DFT results

When WNi8 [I4/mmm] (+2.4% uniaxial strain along [100]) is calculated with PBEsol, the volume per atom is 11.0 Å³/atom. We ran PET-MAD-S 1.6+D3(BJ) (machine-learned potential) on MgBe3Po4 [P-43m] and found that its volume per atom is 27.3 Å³/atom. When CaMgCo2Si2 [P-3m1] (at 6 gigapascals) is calculated with r2SCAN, the volume per atom is 15.1 Å³/atom. We ran HSE06 on CaHF [F-43m] and found that its volume per atom is 13.5 Å³/atom. We ran PBEsol on Sc3Sn2N4 [R-3m] and found that its volume per atom is 15.8 Å³/atom. When Ta5W4Co [P4/mmm] is calculated with PBEsol, the volume per atom is 16.0 Å³/atom. We ran r2SCAN on cubic In2Ge2O7 (uniaxially strained by +1.2% along [110]) and found that its volume per atom is 10.6 Å³/atom. As measured, unstrained In2Ge2O7 (C2/m) has a volume of 12.73 Å³/atom (300 K, diffraction). When HfTiN [P4/nmm] is calculated with PBEsol, the volume per atom is 13.4 Å³/atom.